{"formula": "α-aluminum", "experiment": "bulk modulus 70 GPa", "xc": "GGA-PBEsol", "bulk modulus [GPa]": 82}
{"formula": "VB2 (vanadium diboride)", "sg": "No. 191", "case": "lattice parameters set to TaB2 values", "experiment": "VB2 (P6/mmm): bulk modulus 262 GPa (high-pressure X-ray diffraction)", "xc": "PET-OMat-S (machine-learned potential)", "bulk modulus [GPa]": 129}